First-principles data

At the DFT (r2SCAN) level, La2BC2 [C2/m] shows an average volume per atom of 17.3 Å³ per atom.
According to DFT (r2SCAN), Pd2Rh5Fe [I4/mmm, #139] has an average volume per atom of 13.9 Å³ per atom.
At the DFT (r2SCAN) level, Hf6RhZn5 [Immm] shows an average volume per atom of 17.6 Å³ per atom.
According to DFT (r2SCAN), Rh4Zn3Ga [P4/mmm] has an average volume per atom of 13.3 Å³ per atom.
At the DFT (r2SCAN) level, AlPtPd [P63/mmc, #194] shows an average volume per atom of 14.5 Å³ per atom.
At the DFT (r2SCAN) level, Ca2Cu [C2/m] shows an average volume per atom of 29.9 Å³ per atom.
According to DFT (r2SCAN), ZnNi4Y2P3 [P-4m2, #115] has an average volume per atom of 14.3 Å³ per atom.
According to DFT (r2SCAN), InAg2F6 [P21/c, #14] has an average volume per atom of 16.0 Å³ per atom.
At the DFT (r2SCAN) level, Be8CoTi3 [R3m, #160] shows an average volume per atom of 10.2 Å³ per atom.
According to DFT (r2SCAN), MnNiPtCu [F-43m] has an average volume per atom of 13.0 Å³ per atom.
According to r²SCAN+rVV10, C2H6Br2S [P21/c, #14] has an average volume per atom of 13.6 Å³ per atom.
At the DFT (r2SCAN) level, Rb4P2S6·6H2O [P21/c] shows an average volume per atom of 16.2 Å³ per atom.
According to r²SCAN+rVV10, Cu2Ba2As3 [Cmcm, #63] has an average volume per atom of 24.8 Å³ per atom.
According to r²SCAN+U, MoRb2F7 [Pmn21, #31] has an average volume per atom of 18.2 Å³ per atom.
At the DFT (r2SCAN) level, Pt6NiCr2 [Fmmm, #69] shows an average volume per atom of 14.3 Å³ per atom.
According to DFT (r2SCAN), ZnSrLi2F6 [R3, #146] has an average volume per atom of 11.3 Å³ per atom.
According to DFT (r2SCAN), In4Rh4Ca3 [I-43m, #217] has an average volume per atom of 23.3 Å³ per atom.
Measurements on N2H9AsO4 (P21/c) find a volume of 9.01 Å³/atom (293 K, diffraction). According to r²SCAN+rVV10, N2H9AsO4 [P21/c, #14] has an average volume per atom of 8.7 Å³ per atom.
At the DFT (r2SCAN) level, Cr2Sc2Ge2C [C2/m, #12] shows an average volume per atom of 15.3 Å³ per atom.
According to r²SCAN+rVV10, RuSe [P4/nmm, #129] has an average volume per atom of 20.5 Å³ per atom.
Measurements on BaO2 (I4/mmm) find a volume of 16.52 Å³/atom (diffraction). At the DFT (r2SCAN) level, barium peroxide (BaO2) [Cmce, #64] shows an average volume per atom of 17.6 Å³ per atom.
At the DFT (r2SCAN) level, In3La [P63/mmc, #194] shows an average volume per atom of 27.1 Å³ per atom.
According to DFT (r2SCAN), Ga4AgMg [P2/m, #10] has an average volume per atom of 17.8 Å³ per atom.
According to DFT (r2SCAN), Li5PuSe4 [Immm] has an average volume per atom of 21.8 Å³ per atom.
According to r²SCAN+rVV10, C11H9F3N4O2 [P-1, #2] has an average volume per atom of 9.5 Å³ per atom.
At the DFT (r2SCAN) level, NbBaS3 [P63/mmc, #194] shows an average volume per atom of 23.7 Å³ per atom.
According to r²SCAN+rVV10, MnSeS [R3m, #160] has an average volume per atom of 19.9 Å³ per atom.
When C7H7NO6Sr (P-1) is measured, the volume is 10.44 Å³/atom (293 K, diffraction). According to r²SCAN+rVV10, C7H7NO6Sr [P-1, #2] has an average volume per atom of 10.1 Å³ per atom.
At the DFT (r2SCAN) level, Mg5Pt [P-62m] shows an average volume per atom of 18.9 Å³ per atom.
At the DFT (r2SCAN) level, Rh2NiY3 [P4/mmm, #123] shows an average volume per atom of 19.7 Å³ per atom.
According to DFT (r2SCAN), Cs4SrU3O12 [Im-3m] has an average volume per atom of 17.6 Å³ per atom.
According to DFT (r2SCAN), Al2Zn2Au7 [Imm2, #44] has an average volume per atom of 16.6 Å³ per atom.